Calculated properties

Within GGA-PBE, SnHfO4 [Cmmm] is found to have a ΔE_f of -2.6 eV/atom. trigonal Ge5Si [P3m1] was studied in GW (G0W0 from PBE) (remark: doubtful: the step to a band edge, which was taken from another method's bands, may not hold here), where its calculated bandgap energy equals 0.6 eV. Within r2SCAN meta-GGA, VTeO3F [P21/m] is found to have a largest single-site spin moment (m_max) of 1.870 μB. trigonal GaIn2B3Sb6 [P3m1] was studied in r2SCAN meta-GGA, where its volume equals 25 Å^3/atom. Within GGA-PBEsol, trigonal Te [P3121] (remark: without LO-TO splitting) is found to have a highest Γ-point phonon frequency of 126 cm^-1. In experiments on it, the highest zone-centre phonon is 142 cm⁻¹ (Raman). Within r2SCAN meta-GGA, monoclinic CeHf3Si4 [Pm] (uniaxial [100] strain of +1%) is found to have a maximum first-shell Ce–neighbour separation r_max of 3.069 Å and a mean transverse strain ε_trans of -0.249 %. YScGaN3 [P3m1] (-3.6% biaxial strain in the (0001) plane) was studied in GGA-PBEsol, where its a equals 3.116 Å, its lattice constant c equals 7.837 Å, its density ρ equals 6.188 g/cm^3, its average nearest-neighbor distance equals 2.195 Å, its smallest first-neighbour distance of yttrium equals 2.312 Å and its maximum first-shell Y–neighbour separation r_max equals 2.319 Å. Within PET-OMat-S (machine-learned potential), monoclinic HfVMo2 [P2/m] (remark: without LO-TO splitting) is found to have a highest Γ-point phonon frequency of 257 cm^-1. rhombohedral Ba2BiSbO6 [R-3] (+1.6% equibiaxial strain in (10-10), other strain components zero) was studied in GGA-PBEsol, where its average nearest-neighbor distance equals 2.196 Å, its smallest first-neighbour distance of bismuth equals 2.333 Å and its maximum first-shell Bi–neighbour separation r_max equals 2.349 Å. Within GGA-PBEsol, trigonal BAl2N3 [P3m1] is found to have an a of 2.940 Å, a lattice constant c of 7.202 Å, a density ρ of 3.291 g/cm^3 and an average nearest-neighbor distance of 1.722 Å. Within GGA-PBEsol, hexagonal lanthanum disilicide [P6/mmm] is found to have a N(E) within ~0.2 eV of E_F of 0.697 states/eV per atom and an avg. Fermi velocity v_F of 5.872 10⁵ m/s. Within GGA-PBE, hcp Ag [P63/mmc] is found to have a volume of 18 Å^3/atom. In the lab, it shows a volume of 17.81 Å³/atom (diffraction). rhombohedral LiScS2 [R-3m] ((0001)-plane biaxial strain: -1%) was studied in HSE06 hybrid DFT, where its calculated bandgap energy equals 2.3 eV. Within r2SCAN meta-GGA, monoclinic CoNi2Cu3Sn2 [Pm] (uniaxial [100] strain of +1.5%) is found to have a N(E) within ~0.2 eV of E_F of 0.570 states/eV per atom, an E_strained − E_unstrained of 1.040 meV atom⁻¹ and a uniaxial stress σ (positive in tension) of 1.760 GPa. Within SevenNet-0 (machine-learned potential), orthorhombic TiC2O6 [C222] (remark: without LO-TO splitting) is found to have a highest Γ-point phonon frequency of 1175 cm^-1. A 2D sheet of HfSn3Se6S2 was studied in GGA-PBE, where its orientationally averaged effective hole mass (harmonic average) equals 0.449 mₑ.